First-principles data

DFT (PBE) predicts that zinc-blende InP (F-43m) (at 4 GPa) has a hole mass (harmonic mean over directions) of 0.140 m_e. Experiment gives InP (F-43m) at ambient pressure a hole mass of 0.56 m_e (300 K). Stillinger-Weber (force field) predicts that zinc-blende CdTe (F-43m) (+3.6% biaxial strain in the (001) plane) has an energy relative to the unstrained cell of 12.20 meV/atom and a mean in-plane stress, positive in tension of 1.523 GPa. DFT-LDA gives NaCl-type NaBr (external pressure of 2 GPa) a volume of 23 Å³/atom. When NaBr (Fm-3m) at ambient pressure is measured, the volume is 26.65 Å³/atom (305 K, diffraction). DFT (PBEsol) gives YKS₂ (R-3m) a mean electron effective mass of 0.54 m_e. DFT (PBEsol) predicts that cubic ReO3 (Pm-3m) (-1% biaxial strain in the (111) plane) has a resistivity times mean free path, ρλ (along c) of 12.72 10⁻¹⁶ Ω m², an energy relative to the unstrained cell of 2.503 meV/atom and a mean in-plane stress, positive in tension of -3.113 GPa. WC gives NaAs₃ (R-3m) a formation energy of 0.4 eV/atom. GFN1-xTB (tight binding) gives moissanite-6H (SiC) an energy relative to the zinc blende structure of 14.23 meV/atom. DFT-LDA predicts that Rb₄I₃F (Pm-3m) has a mean electronic relative permittivity of 2.780, a long-wavelength refractive index (mean over directions) of 1.667 and a birefringence (extraordinary less ordinary index) of 0.000. MACE-MPA-0 (machine-learned potential) predicts that InBP₂ (R-3m) has a volume of 17 Å³/atom. HSE06 hybrid DFT gives hexagonal ZnS a calculated smallest direct gap of 3.560 eV. Measurements on it find a band gap of 3.91 eV (2H, 2 K, gap at Gamma). PET-OMAD-S (machine-learned potential) predicts that rock-salt ZrC (Fm-3m) (external pressure of 8 GPa) has a volume of 12 Å³/atom. When ZrC (Fm-3m) at ambient pressure is measured, the volume is 12.98 Å³/atom (298 K, diffraction). r2SCAN meta-GGA predicts that antifluorite SnMg₂ (Fm-3m) (+3% equibiaxial strain in (001), other strain components zero) has a density of states within about 0.2 eV of the Fermi level of 0.040 states/eV per atom, an energy relative to the unstrained cell of 15.14 meV/atom and a mean in-plane stress, positive in tension of 2.921 GPa. r2SCAN meta-GGA gives cubic Laves phase Rh₂La (cell parameters taken from LaPt₂) a phonon-limited resistivity at 300 K of 34 μΩ cm. DFT (PBEsol) predicts that w-BN (P63mc) (at 3 GPa) has a calculated smallest direct gap of 8.237 eV. As measured, BN (hexagonal (layered), P63/mmc) has a smallest direct gap of 6.42 eV (film, 300 K, photocurrent excitation spectroscopy). rigid-ion Morse (force field) gives wurtzite ZnO a volume of 12 Å³/atom. In the lab, ZnO (P63mc) shows a volume of 11.90 Å³/atom (293 K, diffraction). r2SCAN meta-GGA gives K (Im-3m) an electron-phonon coupling constant λ of 0.099 and an electrons' mean free path at 300 K of 67.90 nm. In the lab, K (Im-3m) shows an electron–phonon coupling constant of 0.13 (recommended thermodynamic lambda).